Simulation summary

- HfZrO3Te, sheet: LDA calculated lowest direct bandgap 1.431 eV
- MgIn2SiO6 (P-6m2): vdW-DF-C09 calculated lowest direct bandgap 0.430 eV
- cubic perovskite TlCaF3, at the lattice parameters of CsCaF3: PBE0@PBE calculated lowest direct bandgap 6.646 eV
- gallium selenide, sheet, -1% in-plane biaxial strain: HSE06@PBE calculated lowest direct bandgap 3.385 eV
- GeSi6C7 (R3m): r2SCAN calculated lowest direct bandgap 3.503 eV
- Al2AsSb (P3m1): HSE06 calculated lowest direct bandgap 0.816 eV
- monoclinic Ga5AlN6 (Cm, #8), under biaxial strain of +4.5% in the (100) plane, other dimensions fixed: PBEsol+D3(BJ) calculated lowest direct bandgap 1.317 eV
- monoclinic Cu2H2OS (Pm, #6), -1.6% (001) biaxial strain: HSEsol calculated lowest direct bandgap 1.338 eV
- tetragonal ZrHfO4 (I-4m2, #119), at the lattice parameters of ZrTiO4: GW (G0W0 from PBE) calculated lowest direct bandgap 6.301 eV
- monoclinic iodine pentoxide (P21/c, #14): HSE06@PBE calculated lowest direct bandgap 4.101 eV
- GeSiO4 (P21), -0.8% uniaxial strain along [001]: PBE0@PBE calculated lowest direct bandgap 6.883 eV
- tetragonal GaScN2 (P-4m2, #115), at the lattice parameters of GaAlN2: PBE calculated lowest direct bandgap 3.333 eV
- ScIn2GaN4 (P3m1): GW (G0W0 from PBEsol) calculated lowest direct bandgap 1.403 eV
- BaAl2B2O7 (R32), +3% biaxial strain in the (0001) plane: HSE06@PBE calculated lowest direct bandgap 6.322 eV [experiment: unstrained BaAl2B2O7 (R32): optical gap = 6.19 eV]
- tetragonal HfSn3O8 (I-42m, #121), at a pressure of 7.5 GPa: optB88-vdW calculated lowest direct bandgap 2.283 eV
- orthorhombic BaPbTi2O6 (Amm2, #38): PBE calculated lowest direct bandgap 2.475 eV
- orthorhombic Ga3P2As (Imm2, #44): HSE06@PBE calculated lowest direct bandgap 2.223 eV
- BaSr2Sn3O9 (P4/mmm): r2SCAN calculated lowest direct bandgap 2.670 eV
- rock-salt rubidium chloride (Fm-3m, #225): HSE06@PBE calculated lowest direct bandgap 6.231 eV [experiment: band gap = 8.2 eV (NaCl type)]
- trigonal CdAl2HfO6 (P-3m1, #164), -1.5% (0001) biaxial strain: HSE06@PBE calculated lowest direct bandgap 3.416 eV
- wurtzite InP (P63mc): LDA calculated lowest direct bandgap 0.566 eV [experiment: InP (P63mc): band gap = 1.42 eV (nanostructure, 300 K, photoluminescence)]
- monoclinic Sn2S3Se (Cm, #8), -1.5% (100) biaxial strain: r²SCAN+D3(BJ) calculated lowest direct bandgap 1.484 eV
- trigonal W2SeTe3 (P3m1, #156): HSE03 calculated lowest direct bandgap 0.681 eV
- rutile tin dioxide (P42/mnm, #136), +2% (001) biaxial strain: PBEsol calculated lowest direct bandgap 0.265 eV [experiment: unstrained SnO2 (rutile, P42/mnm): band gap = 3.5 eV]
- rhombohedral Li2PbTeO6 (R3, #146): revTPSS calculated lowest direct bandgap 1.243 eV
- cubic calcium fluoride (Fm-3m, #225): GW (G0W0 from PBE) calculated lowest direct bandgap 10.84 eV [experiment: smallest direct gap = 11.7 eV (fluorite, single crystal, Γ15-Γ1 interband transition, above exciton peak, reflection spectra)]
- monoclinic Ga2NP (Cm, #8), +1% axial strain in the [001] direction: PBE0 calculated lowest direct bandgap 1.250 eV
- tetragonal SnSi3 (P-4m2, #115), +0.75% axial strain in the [110] direction: revPBE calculated lowest direct bandgap 0.508 eV
- monoclinic Sn2GeSiO8 (C2/m, #12): HSEsol calculated lowest direct bandgap 3.295 eV
- tungsten disulfide, sheet, +2% in-plane biaxial strain: GFN1-xTB (tight binding) calculated lowest direct bandgap 1.837 eV
- trigonal Mg2CdZnO4 (P3m1, #156), shear strain of +4.5% between the [1-100] and [0001] directions: PBEsol calculated lowest direct bandgap 0.905 eV
- cubic NaBiHfTiO6 (F-43m, #216): HSE03 calculated lowest direct bandgap 2.351 eV